Mn2FeSe4 (Fd-3m) | r2SCAN meta-GGA | calculated band gap: 0.0 eV
BiCl3 (Pnma) | r2SCAN+rVV10 | magnetic moment: 0.0 μB per atom
BaCuScSe3 (Cmcm) | r2SCAN meta-GGA | volume: 24 Å³ per atom
Sr3Sc2O5Cl2 (I4/mmm) | r2SCAN0 | magnetic moment: 0.0 μB per atom
LaFeNi8Zn4 (I4/mcm, No. 140) | r2SCAN meta-GGA | largest atomic moment: 2.85 μB | magnetisation: 0.31 T | size of the spin polarisation at Fermi level: 41 % | lead of parallel spins over the best other order: 8.6 meV per magnetic atom
Hf2OsPtSb2 (I-42d, No. 122) | rev-vdW-DF2 | volume: 21 Å³ per atom
AgPt2O5 (C2/c, No. 15) | r2SCAN meta-GGA | density: 9.95 g/cm³ | cohesive energy: 3.89 eV/atom | states at Fermi level: 0.15 per eV per atom
CoSeS (P213, No. 198) | r2SCAN meta-GGA | calculated band gap: 0.0 eV
RbKO (R-3m) | vdW-DF3-opt2 | calculated excess of a free layer's least direct gap over its band gap: 0.27 eV | depth of a free layer's highest filled level below the vacuum's: 1.94 eV | step in the vacuum level across a free layer: 0.00 eV | calculated excess of a free layer's band gap over the crystal's: -0.48 eV | net moment of a free layer: 0 μB per nm²
LiOsO3 (lithium osmate) (R32, No. 155) | r2SCAN meta-GGA | volume: 11 Å³ per atom
Sr2FeOsO6 (P-1, No. 2) | r2SCAN meta-GGA | density: 6.78 g/cm³ | energy above competing phases: 58 meV/atom | cohesive energy: 5.51 eV/atom
Mn2SiO4 (manganese orthosilicate) (Pnma, No. 62) | a study of an altermagnet's splitting in HSE06 (with r2SCAN+U's k-mesh correction) (remark: from a coarse k-mesh) | mean altermagnetic splitting in HSE06: 0.019 eV
ordered Li4Sn0.5Si0.5 (C2/m, No. 12) | r2SCAN meta-GGA | magnetic moment: 0.0 μB per atom
Cs2BiAlO4 (Pmn21, No. 31) | r2SCAN meta-GGA | density: 5.64 g/cm³ | energy above competing phases: 112 meV/atom | cohesive energy: 4.33 eV/atom
CsSrF3 (cesium strontium fluoride) (Pm-3m, No. 221) | HSE06 hybrid DFT | formation energy: -3.5 eV per atom
EuYO2(OH)2 (P21/m, No. 11) | r2SCAN+rVV10 (remark: the magnetic order is undecided) | magnetic moment: 0.8 μB per atom
CoPtI6 (C2) | r2SCAN+U+rVV10 | density: 6.18 g/cm³
HoTl (P4/mmm, No. 123) | DFT (PBE) | volume: 27 Å³ per atom; vs experiment: HoTl (Pm-3m): volume 25.74 Å³/atom (diffraction)
vacancy-ordered double perovskite cesium platinum iodide | HSE06 under pressure (with r2SCAN+rVV10's cells and pressures) | HSE06 gap's slope with the logarithm of the volume: 3.03 eV | least direct HSE06 gap's slope with the logarithm of the volume: 2.93 eV
LiLuOF2 (Pca21, No. 29) | r2SCAN meta-GGA | density: 6.72 g/cm³ | energy above competing phases: 23 meV/atom | cohesive energy: 5.84 eV/atom
BeCr2S4 (Pnma, No. 62) | HSE06 hybrid DFT | calculated least direct gap: 1.52 eV | density: 3.47 g/cm³
Fe3CoN (Pm-3m, No. 221) | DFT (PBE) | magnetic moment: 1.8 μB per atom
rutile iron(II) fluoride (P42/mnm, No. 136) | PBE+U | volume: 13 Å³ per atom; vs experiment: volume 12.16 Å³/atom (diffraction)
Mn2OF2 (Pna21, No. 33) | r2SCAN+U | formation energy: -2.5 eV per atom
RbAgF5 (P21, No. 4) | r2SCAN meta-GGA | largest atomic moment: 0.33 μB | magnetisation: 0.00 T | lead of parallel spins over the best other order: -24 meV per magnetic atom
BaPtF6 (barium hexafluoroplatinate) (R-3, No. 148) | r2SCAN meta-GGA | density: 6.51 g/cm³ | energy above competing phases: -207 meV/atom | cohesive energy: 4.30 eV/atom
Cs5CuSb2 (R-3m, No. 166) | r2SCAN meta-GGA | density: 4.51 g/cm³ | energy above competing phases: -4 meV/atom | cohesive energy: 2.04 eV/atom
Gd2PtAl6Si4 (R-3m) | r2SCAN meta-GGA | volume: 20 Å³ per atom; vs experiment: volume 19.64 Å³/atom (293 K, diffraction)
ideal β-cristobalite beryllium fluoride | r2SCAN+rVV10 | magnetic moment: 0.0 μB per atom
Hf2N2S (P-3m1, No. 164) | HSE06 hybrid DFT | calculated band gap: 1.8 eV
KTlCoWO6 (Imm2) | r2SCAN+U | volume: 12 Å³ per atom
alpha-NaFeO2-type SrHfN2, compare: structure | DFT (PBEsol) | volume in PBEsol: 13.98 Å³ per atom | formation energy in PBEsol: -1.494 eV per atom